Task: estimate the rev-vdW-DF2 result for Nb1 Si2 Ti1 (No. 71).
Answer: DOS within ~0.2 eV of E_F 0.485 states/eV per atom and ⟨v_F⟩ 5.433 10⁵ m/s

Task: estimate the DFT (LDA) result for the (110) surface of β-nickel monoaluminide (thickness t = 12.0 Å).
Answer: work function φ 5.0 eV
As measured, it has a work function of 4.8 eV (single crystal, (110) face).

Q: What does PBE+D3(BJ) give for SbSBr (Pnma)?
A: The lattice parameter a is 8.180 Å, the b-axis length is 3.930 Å and the c-axis length is 9.724 Å.
In experiments on SbSBr (Pnma), a = 8.178, b = 3.934, c = 9.7 Å (diffraction, on the paper's own axes).

Q: What does revPBE give for the (0001) surface of alpha-gallium sesquioxide (No. 167) (thickness t = 9.0 Å)?
A: The CBM depth below vacuum is 3.8 eV.
When Ga2O3 (C2/m) is measured, the electron affinity is 4 eV (approximate).

Task: estimate the PBE+rVV10L+U result for a freestanding sheet of chromium oxide bromide (CrOBr).
Answer: net magnetic moment μ 1.0 μB/atom

Q: What does DFT-HSE06 give for Sb replacing S (site 1 of 4) in ordered W0.75Mo0.25S2 (No. 25) (1 in every 16 substituted)?
A: The computed maximum gap around the Fermi energy is 0.968 eV and the computed energy of the lowest unoccupied state relative to the highest occupied state is 0.000 eV.
In experiments on W0.75Mo0.25S2 (alloy, P63/mmc), the optical gap is 1.9 eV (1 layer, reflectance contrast at room temperature).

Q: What does DFT-PBE give for N substituting for O (next to 2 P) in ZrP2O7 (Pa-3) (1 in 28)?
A: The total magnetic moment per cell is 1 Bohr magnetons and the maximum site-projected spin moment is 0.414 Bohr magnetons.

Q: What does rVV10 give for a freestanding sheet of Al1 B3 P4 (No. 12) (layer count 1)?
A: The VBM depth below vacuum is 5.4 eV.

Q: What does DFT (LDA) give for the (11-20) surface of ordered In0.2Ga0.4Al0.4Sb (No. 160) (thickness t = 4.4 Å) (remark: doubtful: it includes the strain energy of another functional's geometry)?
A: The γ_surf is 0.5 J m-2.

Task: estimate the PET-OMat-S (machine-learned potential) result for ordered In0.25Ga0.25Al0.5As0.5Sb0.5 (No. 42).
Answer: Voigt–Reuss–Hill shear modulus 28.82 GPa, polycrystalline Young's modulus (Hill) 72.81 GPa, maximum phonon frequency at Γ (simulation cell) 321.6 1/cm and alloy formation enthalpy from the Pmm2 parent compounds GaAlAsSb and InAlAsSb -0.397 meV atom⁻¹

Task: estimate the DFT-PBEsol result for ordered In0.5Ga0.5Se (No. 160) (remark: doubtful: it includes the strain energy of another functional's geometry).
Answer: formation energy -0.5 eV per atom

Task: estimate the DFT-PBEsol result for Ag5 Co2 Pd2 Sn3 (No. 156).
Answer: net magnetic moment μ 0.2 μB/atom

Task: estimate the revTPSS result for YSc2Al2N5 (C2/m) (remark: doubtful: it includes the strain energy of another functional's geometry).
Answer: formation energy -1.5 eV per atom

Task: estimate the DFT-PBEsol result for Ir2 Ru1 Si6 (No. 139).
Answer: DOS within ~0.2 eV of E_F 0.461 states/eV per atom

Q: What does DFT-PBE give for Si4 Ta1 Ti1 W2 (No. 25)?
A: The lattice parameter a is 3.019 Å, the b-axis length is 7.754 Å and the c-axis length is 5.211 Å.

Task: estimate the PET-OMat-S (machine-learned potential) result for the (11-20) surface of Ge2 Si1 (No. 156) (7.9 Å slab, dangling bonds saturated with H).
Answer: surface formation energy with respect to the bulk and H2 molecules 0.183 J m-2

Q: What does DFT-HSE06 give for C5 Si3 Ti2 (No. 160)?
A: The computed maximum gap around the Fermi energy is 2.072 eV and the computed energy of the lowest unoccupied state relative to the highest occupied state is 2.072 eV.

Q: What does MEAM (force field) give for the (100) surface of MnFe5 (C2/m) (13.6 Å film)?
A: The γ_surf is 2.3 J m-2.

Q: What does PET-OMat-S (machine-learned potential) give for ordered TlSe0.75S0.25 (No. 42)?
A: The cell volume per atom is 30 A^3/atom.

Task: estimate the DFT-HSE06 result for a freestanding sheet of Ge1 Sb2 Se2 Te2 (No. 160) (layer count 1) (remark: doubtful).
Answer: VBM depth below vacuum 5.3 eV

Task: estimate the DFT-PBE result for the (010) surface of Fe4 Ni1 (No. 69) (thickness t = 4.0 Å).
Answer: γ_surf 2.2 J m-2

Q: What does PBE+D3(BJ) give for ordered Sn0.5Ge0.5Se2 (No. 12)?
A: The formation energy is -0.2 eV per atom.

Q: What does DFT (LDA) give for the (010) surface of Cd2 Se1 Te2 Zn1 (No. 44) (thickness t = 6.6 Å)?
A: The CBM depth below vacuum is 4.4 eV.

Q: What does DFT-PBEsol give for the (100) surface of Al1 Co1 Ru1 (No. 107) (thickness t = 4.3 Å)?
A: The ⟨d_NN⟩ is 2.438 Å, the z_max − z_min of the slab's atomic positions is 2.938 Å and the shortest interatomic distance is 2.418 Å.

Q: What does DFT (LDA) give for the (110) surface of Co1 Fe2 Ni1 (No. 47) (thickness t = 5.9 Å)?
A: The work function φ is 5.4 eV.

Task: estimate the DFT (LDA) result for the (001) surface of C3 Nb1 Ta2 (No. 71) (thickness t = 4.7 Å).
Answer: work function φ 4.2 eV

Q: What does DFT-PBE give for the (11-20) surface of In2PSb (P3m1) (4.4 Å film)?
A: The CBM depth below vacuum is 3.6 eV.

Q: What does DFT (LDA) give for K1 Se2 Ti1 (No. 160) (remark: doubtful: it includes the strain energy of another functional's geometry)?
A: The formation energy is -1.3 eV per atom.

Task: estimate the HSE06@PBE result for the (010) surface of gamma-tellurium(IV) oxide (No. 19) (thickness t = 5.1 Å).
Answer: computed direct band gap 4.548 eV
Experimentally, bulk TeO2 (alpha-TeO2 (paratellurite), P41212) has a smallest direct gap of 3.79 eV (powder, diffuse reflectance spectroscopy).

Task: estimate the DFT-r2SCAN result for Ge replacing In in zinc-blende indium monophosphide (No. 216) (1 in every 27 substituted) (remark: doubtful).
Answer: ΔE_sub 1.5 eV

Task: estimate the DFT-PBE result for ordered LiTa0.5Nb0.5O3 (No. 146).
Answer: lattice parameter a 5.250 Å, c-axis length 14.45 Å, mass density 5.541 g/cm3, ⟨d_NN⟩ 1.960 Å and mean Li–neighbor distance (6 nearest neighbors) 2.231 Å

Task: estimate the MACE-MPA-0 (machine-learned potential) result for Mg3CdO4 (P-43m).
Answer: formation energy -2.3 eV per atom